DFT results

Compound	Symmetry	Case	experimental value	Functional	Remark	Result
TiSi2C3	P3m1, no. 156	-	-	GGA-PBEsol	-	calculated band gap 1.22 eV
IrNiGeSi	Pm	-	-	GGA-PBEsol	-	shortest distance from Ge to its first shell of neighbours 2.359 Å; longest distance from Ge to its first shell of neighbours 2.795 Å
Sr2RuSnO6	P4/mbm, no. 127	-	-	MACE-MPA-0 (machine-learned potential)	-	volume 13.1 Å³ per atom
BAlNSb	Pmm2, no. 25	-	-	PET-MAD-S 1.6 (machine-learned potential)	-	volume 14.6 Å³ per atom
PbHg2STe2	P3m1, no. 156	-	-	MACE-MPA-0 (machine-learned potential)	-	volume 36.8 Å³ per atom
MgNiCo4O8	F-43m, no. 216	-	-	PET-OMat-S (machine-learned potential)	-	lowest optical phonon at the zone centre (negative if imaginary) 180.8 cm⁻¹
CsKCl2	R-3m	at 6 GPa	-	r²SCAN	-	volume 29.4 Å³ per atom
HfCoNi2Si4	Pm, no. 6	-	-	GGA-PBEsol	-	shortest distance from Si to its first shell of neighbours 2.193 Å; longest distance from Si to its first shell of neighbours 2.856 Å
BiPb2NbO6	Pmm2, no. 25	-	-	MACE-MPA-0 (machine-learned potential)	-	energy of formation -1.77 eV per atom
Ti2CN	R-3m, no. 166	+1.5% equibiaxial strain in (0001)	-	PET-OMat-S (machine-learned potential)	-	volume 10.1 Å³ per atom
Ru2SnSi	P21	-	-	MACE-MPA-0 (machine-learned potential)	-	lowest optical phonon at the zone centre (negative if imaginary) 106.2 cm⁻¹
ordered PtPdGe0.5Si1.5	Pm, no. 6	pressurized to 15 GPa	-	DFT-LDA	-	density of states within about 0.2 eV of the Fermi level 0.234 states/eV per atom
CoAs2	Pnnm	-	density 7.2 g/cm³ (orthorhombic)	GGA-PBE	-	lattice constant a 5.119 Å; lattice constant b 5.902 Å; lattice constant c 3.113 Å; density 7.372 g/cm³; mean distance to the nearest neighbour 2.353 Å
MoSSe	P-6m2	-1.5% uniaxial strain along [11-20], other dimensions held	-	DFT-LDA	-	hole mass (harmonic mean over directions) 0.847 m_e; energy relative to the unstrained cell 3.007 meV/atom; uniaxial stress, positive in tension -3.489 GPa
ordered In0.5Ga0.5Se	-	atomically thin sheet	-	HSE03	-	calculated smallest direct gap 2.595 eV
Mn2IrCu	Pmmm	+2.4% uniaxial strain along [100], other dimensions held	-	GGA-PBE	-	density of states within about 0.4 eV of the Fermi level 0.683 states/eV per atom; largest spin moment on one atom 3.095 μB; energy relative to the unstrained cell 6.251 meV/atom; uniaxial stress, positive in tension 6.315 GPa
ZnGeCS	Pmm2, no. 25	-	-	rev-vdW-DF2	-	energy of formation 0.08 eV per atom
Al3NP2	P3m1, no. 156	+1.5% equibiaxial strain in (0001)	-	SevenNet-l3i5+D3(BJ) (machine-learned potential)	without LO-TO splitting	top optical phonon 626 cm⁻¹
In2AlAs3	P3m1, no. 156	same cell size and shape as In2AlSb3	-	GGA-PBEsol	doubtful	elastic constant C44 21.03 GPa; Poisson's ratio (Hill average) 0.075; longitudinal speed of sound in a polycrystal 3.355 km/s; transverse speed of sound in a polycrystal 2.274 km/s; elastic Debye temperature 230.8 K
MgScGe2	Amm2, no. 38	-1.6% equibiaxial strain in (001)	-	DFT-LDA	-	density of states within about 0.2 eV of the Fermi level 0.431 states/eV per atom; mean Fermi velocity 4.511 10⁵ m/s
α-LiH2N	I-4	-4.5% biaxial strain in the (110) plane	-	GGA-PBEsol	-	energy relative to the unstrained cell 6.517 meV/atom; mean in-plane stress, positive in tension -3.186 GPa
RuCoNi	Cm	-	-	SevenNet-0 (machine-learned potential)	-	lowest optical phonon at the zone centre (negative if imaginary) 85.95 cm⁻¹
Sr2CoVO6	P4/mmm	-	-	GGA-PBEsol	-	lattice constant a 3.805 Å; lattice constant c 7.542 Å; density 5.796 g/cm³; mean distance to the nearest neighbour 2.025 Å; shortest distance from V to its first shell of neighbours 1.835 Å; longest distance from V to its first shell of neighbours 1.902 Å
coloradoite (mercury(II) telluride)	-	same cell size and shape as CdTe	HgTe (zinc blende, F-43m): highest zone-centre phonon 116 cm⁻¹ (film, 1.5 K, resonant Raman scattering)	CHGNet 0.3.0 (machine-learned potential)	without LO-TO splitting	top optical phonon 66 cm⁻¹